Simulation summary

* ordered Hf0.2Zr0.8Zn [P4/mmm, no. 123]: vdW-DF (remark: doubtful: it includes the strain energy of another functional's geometry) heat of formation -0.23 eV/atom
* Co8Pd3 [C2/m, no. 12]: BEEF-vdW net spin moment 1.34 μB/atom
* Ba2SrFe3O9 [P-3m1, no. 164], strained +0.75% in shear between [11-20] and [1-100]: HSE net spin moment 0.80 μB/atom
* Li2BaSiSTeSe2 [Cm, no. 8]: DFT-LDA V/N 24.4 Å³/atom
* PtNi4Zn [Cmmm, no. 65], magnetic ordering: ferromagnetic: GGA-PBEsol net spin moment 0.31 μB/atom
* Pb6Se5Te [C2/m], at 2 GPa: SevenNet-0 (machine-learned potential) V/N 29.7 Å³/atom
* Ta2N [P-31m], -1.2% uniaxial strain along [1-100]: HSE theoretical band gap 0.00 eV [experiment: unstrained Ta2N (phase not stated): band gap 0 eV (metallic, no gap)]
* C14H24N2NiO15P4 [C2/c, no. 15], pressure: 2 GPa: rVV10 (remark: without LO-TO splitting) highest Γ-point phonon frequency 3243 cm-1
* Li2CuAsS4 [I-42m, no. 121]: WC harmonic mean of the directional hole effective masses 0.983 m_e
* CdAs2 [I4122, no. 98]: HSE V/N 25.4 Å³/atom
* ordered ZnAl1.5Ga0.5Te4 [C2, no. 5]: DFT-LDA theoretical band gap 1.35 eV
* KO2Cl [Cmcm, no. 63]: GGA-PBEsol V/N 17.7 Å³/atom [experiment: volume 18.07 Å³/atom (293 K, diffraction)]
* Hf2ZrSiSe8 [P-42m, no. 111]: GAM (remark: doubtful) harmonic mean of the directional hole effective masses 0.717 m_e
* TlNbOBr4 [C2], +0.8% biaxial strain in the (010) plane: r²SCAN+rVV10 length of lattice vector a 13.17 Å, unit-cell parameter b 3.958 Å, lattice constant c 7.726 Å, density ρ 5.474 g cm⁻³, mean nearest-neighbor separation 2.444 Å, minimum first-shell coordination distance d_min of Br 2.553 Å [experiment: TlNbOBr4 (C2): a = 13.049, b = 4.027, c = 7.706 Å (crystal structure determination, on the paper's own axes)]
* AuIn3P2Te2 [P-4m2, no. 115]: GGA-PBEsol (remark: without LO-TO splitting) highest Γ-point phonon frequency 295 cm-1
* Nd2FeCoO6 [P4/mmm, no. 123], pressure: 15 GPa: GGA-PBEsol V/N 9.9 Å³/atom
* Li2CaZrAs4 [P4mm, no. 99], (110) plane strained biaxially by +0.75%: DFT-LDA electronic density of states near the Fermi level (within about 0.2 eV) 0.341 states/eV per atom
* C18H12Br4 [P-1, no. 2], (001) plane strained biaxially by +2.4%: DFT-LDA theoretical direct band gap 1.585 eV
* Sb8S9 [R-3m], -2.4% uniaxial strain along [1-100], other dimensions held: r²SCAN+D3(BJ) energy relative to the unstrained structure 4.521 meV per atom, uniaxial tensile stress (negative in compression) -2.437 GPa
* InPO4 [P6222, no. 180]: GGA-PBEsol electron effective mass 0.48 m_e
* La4Sc3InO12 [P-1, no. 2], fixed La4InGa3O12 cell: r²SCAN mean nearest-neighbor separation 2.103 Å, average distance from the Sc site to its 6 nearest neighbors 2.051 Å
* UPt4Au [F-43m, no. 216]: GGA-PBEsol electronic density of states near the Fermi level (within about 0.2 eV) 1.780 states/eV per atom, spin polarization ratio near the Fermi energy 75.69 %, largest atomic spin magnetic moment 1.445 μB
* CrPt6In [P4/mmm, no. 123]: MACE-MPA-0 (machine-learned potential) (remark: without LO-TO splitting) highest Γ-point phonon frequency 212 cm-1
* GaAl2Sb3 [P63mc, no. 186]: GGA-PBEsol V/N 28.9 Å³/atom